Computed values

ZnSe, +1.5% uniaxial strain along [001] by r2SCAN+D3(BJ)-ATM => volume per atom 23 A^3/atom; vs measured: unstrained ZnSe (F-43m): volume = 22.76 Å³/atom (diffraction)
half-Heusler TiRhBi by r²SCAN => volume per atom 20 A^3/atom
RbKAgP [P21/m] by PBEsol => volume per atom 29 A^3/atom
Sc2O2ClI [P4mm] by r²SCAN => volume per atom 19 A^3/atom
MgRh5 [R32], -2.4% biaxial strain in the (0001) plane by PET-OMat-S (machine-learned potential) => volume per atom 14 A^3/atom
AuZn5 [P-62m], -1.5% biaxial strain in the (0001) plane by r2SCAN+rVV10 => volume per atom 14 A^3/atom
Sc2Te [I4/mmm], -3% biaxial strain in the (001) plane by PET-OMat-S (machine-learned potential) => volume per atom 22 A^3/atom
Ti3VAl2N2 [P3m1] by PET-MAD-S 1.6 (machine-learned potential) => volume per atom 13 A^3/atom
Mg2HgZnS4 [R3m] by PBEsol => volume per atom 22 A^3/atom
β-CdP2 [P43212] by r2SCAN-L => volume per atom 24 A^3/atom; vs measured: volume = 23.04 Å³/atom (diffraction)
Al5As2Sb3 [Imm2] by PET-OMAD-S (machine-learned potential) => volume per atom 26 A^3/atom
Zn2SnO4 [Pbam] by PBEsol => volume per atom 12 A^3/atom
In2AlNSb2 [I-4m2] by r²SCAN => volume per atom 26 A^3/atom
In5GaAs2Sb4 [C2] by PBEsol => volume per atom 31 A^3/atom
TiGeO4 [Cmmm] by LDA => volume per atom 10 A^3/atom
CdIn4P4Se [R3m] by r²SCAN => volume per atom 26 A^3/atom